{"compound": "As2Se3", "space_group": "C2/m, No. 12", "method": "LAK", "remark": "doubtful", "computed max. energy gap near E_F [eV]": 0.763, "computed HOMO-LUMO energy gap ΔE_HL [eV]": 0.763, "measured": "As2Se3 (P21/c): band gap = 1.99 eV (an indirect gap, at 10 K, by electroabsorption, on a single crystal)"}
{"compound": "PbS", "space_group": "I4/mmm", "system": "Cl substituting for S, under -0.5% of biaxial strain in the (001) plane, 1 in 16", "method": "DFT (PBE)", "computed max. energy gap near E_F [eV]": 0.252, "computed HOMO-LUMO energy gap ΔE_HL [eV]": 0.000, "measured": "undoped PbS (Fm-3m): band gap = 0.41 eV (direct)"}